Computed values

Mo3Se4 (space group R-3), no spin / DFT-r2SCAN / volume: 22.2 Å3/atom [measured: Mo3Se4 (R-3): volume = 21.06 Å³/atom (diffraction)]
U2HfB4 (space group Immm), spin-paired calculation / DFT-r2SCAN / volume: 11.8 Å3/atom
Fe3(HPO4)2(OH)5·H2O (space group P1) / r²SCAN+U+rVV10 / volume: 9.2 Å3/atom
Tl2Cu2HfSe4 (space group C222) / r²SCAN+rVV10 / volume: 24.7 Å3/atom
LiGdPb6 (space group Fm-3m) / DFT-r2SCAN / volume: 28.5 Å3/atom
Mn3Fe2OsPt4 (space group P4/mmm) / DFT-PBE / volume: 14.1 Å3/atom
Ra2PtUO6 (space group I4/m) / r²SCAN+rVV10 / volume: 16.4 Å3/atom
LuYF6 (space group P-3) / DFT-r2SCAN / volume: 13.0 Å3/atom
KAcPd2O4 (space group P4/mmm) / DFT-r2SCAN / volume: 15.2 Å3/atom
BP3N6 (space group Cc), spin-paired calculation / DFT-PBE / volume: 9.7 Å3/atom
Cd2Nb2O7 (space group Fd-3m) / DFT-r2SCAN / volume: 12.7 Å3/atom [measured: volume = 12.67 Å³/atom (diffraction)]
Ag2WS4 (space group I-42m) / r²SCANh / volume: 25.7 Å3/atom
gamma-Ba4Ta2O9 (space group P6_3/m) / DFT-r2SCAN / volume: 17.7 Å3/atom [measured: volume = 17.83 Å³/atom (diffraction)]
ordered Hg0.8Cd0.2O (space group C2) / r²SCAN+rVV10 / volume: 14.9 Å3/atom
CaCdHf2O6 (space group Pmn2_1) / r²SCANh / volume: 12.5 Å3/atom
B2 PuRu / DFT-PBE / volume: 19.4 Å3/atom [measured: volume = 19.03 Å³/atom (diffraction)]
Pb2MnWO6 (space group R3) / r²SCAN+U / volume: 13.5 Å3/atom
LaMgCo2Ni2 (space group Imm2) / DFT-r2SCAN / volume: 15.2 Å3/atom
RbPd2Bi (space group R-3m) / DFT-r2SCAN / volume: 29.5 Å3/atom
Li3NiMn4O8 (space group R-3m) / r²SCAN+rVV10 / volume: 9.2 Å3/atom
GaNbBr8 (space group Pmmn) / r²SCAN+rVV10 / volume: 31.8 Å3/atom
SrCoO3 (space group P4/mbm) / DFT-r2SCAN / volume: 11.3 Å3/atom [measured: SrCoO3 (Pm-3m): volume = 11.23 Å³/atom (diffraction)]
Y2RhPt4Si3 (space group Ibam) / DFT-r2SCAN / volume: 17.4 Å3/atom
As5N2S8Cl5 (space group P1) / r²SCAN+D4 / volume: 26.0 Å3/atom
Cs2AgVS4 (space group Fddd) / DFT-r2SCAN / volume: 31.6 Å3/atom [measured: volume = 30.87 Å³/atom (diffraction)]
Fe2CoAs3 (space group Cmc2_1) / DFT-r2SCAN / volume: 14.2 Å3/atom
NiAuAs2 (space group P-3m1), spin-paired calculation / DFT-r2SCAN / volume: 17.0 Å3/atom
Cu2O(PO4) (space group C2/m) / DFT-r2SCAN / volume: 11.5 Å3/atom
AgPdMoCl6 (space group P312) / r²SCAN+U+rVV10 / volume: 22.8 Å3/atom
NaLiAg2S2 (space group P-4m2) / DFT-HSE06 / volume: 19.4 Å3/atom
HAsO3 (space group P1) / r²SCAN+rVV10 / volume: 9.2 Å3/atom
CsAuI2 (space group I4_1/amd) / DFT-r2SCAN / volume: 47.9 Å3/atom